First-principles data

[PBEsol] MoP [P-6m2]: mean atomic volume = 14.2 Å³/atom; vs experimental value: volume 14.35 Å³/atom (diffraction)
[rev-vdW-DF2] Pt2Pd2Se6TeS [P1]: mean atomic volume = 22.6 Å³/atom